Simulation summary

crystal; symmetry; case; functional; remark; result; experimental value
Sn₂Si₅C₂Ge₅; R3m; [0001] axis strained uniaxially by +1%; r2SCAN; -; density of states within about 0.4 eV of the Fermi level 0.098 states/eV per atom; -
ordered Ge₀.₂₅Si₀.₇₅O₂; P3; -; PBE; -; calculated band gap 4.4 eV; -
SiC; P3m1; -; HSE06; -; calculated smallest direct gap 3.923 eV; SiC (3C, F-43m): smallest direct gap = 6.0 eV (298 K)
AgSrAsS₃; Cc; -; SCAN; -; calculated smallest direct gap 2.324 eV; -
YCrGe₂; Cmcm; -; PET-OMat-S (machine-learned potential); -; volume 20 Å³ per atom; -
Co3NiSi8; C2/m; +1.6% biaxial strain in the (100) plane; PET-OMat-S (machine-learned potential); -; volume 13 Å³ per atom; -
SrCaSn₂O₆; Fm-3m; P = 5 GPa; rigid-ion Morse (force field); -; volume 13 Å³ per atom; -
B₃N₂P; Imm2; -; LDA; doubtful; hole mass (harmonic mean over directions) 0.324 m_e; -
ordered Mg₀.₅Zn₀.₅Cl₂; P-4m2; [110] axis strained uniaxially by +2%; LDA; -; "hole mass (harmonic mean over directions) 1.639 m_e; energy relative to the unstrained cell 0.326 meV/atom; uniaxial stress, positive in tension 0.244 GPa"; -
Li₂SnN₂; P-3m1; -; PBEsol; -; "lattice constant a 3.257 Å; lattice constant c 5.441 Å; density 5.336 g/cm³; mean distance to the nearest neighbour 2.093 Å; shortest distance from Sn to its first shell of neighbours 2.249 Å; longest distance from Sn to its first shell of neighbours 2.249 Å"; -
VNbO₄; I-4m2; NSP calculation; HSE06; -; calculated band gap 0.0 eV; -
LiBiS₂; P4/mmm; under biaxial strain of +2.25% in the (001) plane; PBE; -; volume 23 Å³ per atom; -
NiSi₃P₄; I-42m; -; r2SCAN; -; lowest optical phonon at the zone centre (negative if imaginary) 149.6 cm⁻¹; -
EuH₂; P4₂/mnm; -; PBEsol; -; calculated band gap 0.0 eV; EuH2 (Pnma): band gap = 1.85 eV (optical absorption)
gamma-CuBr; F-43m; -; HSE06; -; calculated band gap 2.1 eV; band gap = 3.05 eV (zinc blende, 298 K)
MoVS₃Te; -; freestanding sheet, ε_biax = -2.4% in plane; PBEsol; -; "mean distance to the nearest neighbour 2.386 Å; height between the outermost atoms 3.485 Å; shortest distance from Te to its first shell of neighbours 2.648 Å; longest distance from Te to its first shell of neighbours 2.700 Å"; -
ordered Sc₀.₅In₀.₅N; R-3m; [0001] axis strained uniaxially by +3%; r2SCAN; -; "hole mass (harmonic mean over directions) 0.438 m_e; energy relative to the unstrained cell 11.43 meV/atom; uniaxial stress, positive in tension 10.23 GPa"; -
InAl₃P₂Sb₂; Pm; -; PBE; -; "density 3.954 g/cm³; mean distance to the nearest neighbour 2.505 Å; lattice constant a 6.851 Å; lattice constant b 4.178 Å; lattice constant c 7.354 Å; β of the conventional cell 90.46 °"; -
Zr₃Mn₃Sn₂; P-6m2; -; revTPSS; -; net magnetic moment 1.2 μB per atom; -
ordered Sc₀.₅Ga₀.₅N; P4/mmm; -; PBEsol; -; elastic constant C44 154.6 GPa; -
CdAgCu; Imma; -1% biaxial strain in the (010) plane; AM05; -; density of states within about 0.2 eV of the Fermi level 0.332 states/eV per atom; -
In₂AlGaSe₆; Cm; -; PBE; -; mean distance from the Se site to its first shell of neighbours 2.613 Å; -
TiS; P-6m2; -; r2SCAN; doubtful: it includes the strain energy of another functional's geometry; energy relative to the R-3m structure -142.3 meV/atom; -
tetragonal BaFe₂As₂; I4/mmm; under biaxial strain of +3% in the (001) plane; MS2; -; volume 19 Å³ per atom; unstrained BaFe2As2 (I4/mmm): volume = 20.43 Å³/atom (293 K, diffraction)